First-principles data

## hexagonal Zr$_3$Ti$_2$Au$_3$ [P6$_3$/mcm, no. 193]
DFT-r2SCAN results
K$_0$: 139 GPa

## monoclinic SbNH$_3$F$_6$ [C2/c, no. 15]
r2SCAN with spin–orbit coupling results
r2SCAN E$_g$ w/ SOC: 6.00 eV

## triclinic Ba$_8$Bi$_4$O$_{17}$ [P1, no. 1]
DFT-r2SCAN results
Ba 5p orbital occupancy per atom: 5.9
VBM-referenced center of mass of the occupied Ba 5p partial DOS: -11.53 eV
Bi 6s orbital occupancy per atom: 1.2
VBM-referenced center of mass of the occupied Bi 6s partial DOS: -9.07 eV
Bi 6p orbital occupancy per atom: 1.2
VBM-referenced center of mass of the occupied Bi 6p partial DOS: -4.12 eV

## Ti2Ta2Mo3 [C2/m]
DFT-r2SCAN results
cell volume per atom: 16.5 A^3/atom

## orthorhombic BaNiZn$_4$ [Immm, no. 71]
DFT-r2SCAN results
avg. Bader charge (Ba): 1.15 e
avg. Bader charge (Ni): -0.43 e
avg. Bader charge (Zn): -0.18 e

## triclinic C$_{19}$H$_{16}$N$_2$OS [P1, no. 1]
r2SCAN+rVV10 results
cell volume per atom: 9.6 A^3/atom
experiment: volume 9.97 Å³/atom (100 K, diffraction)

## tetragonal Ba$_2$Sr$_2$Zn [I4/mmm, no. 139]
DFT-r2SCAN results
shear modulus μ: 8.7 GPa
Young's modulus (Y): 21.6 GPa
Poisson ratio (ν): 0.24
calculated density: 3.48 g/cc
modulus of hydrostatic compression: 13.9 GPa
universal elastic anisotropy (A$_U$): 0.29

## monoclinic Rb$_2$Hg$_3$I$_8$ [Cm, no. 8]
r2SCAN+rVV10 results
E above hull: 2 meV atom⁻¹
cohesive energy: 1.96 eV atom⁻¹
calculated density: 5.29 g/cc
formation energy per atom including spin-orbit coupling: -0.764 eV atom⁻¹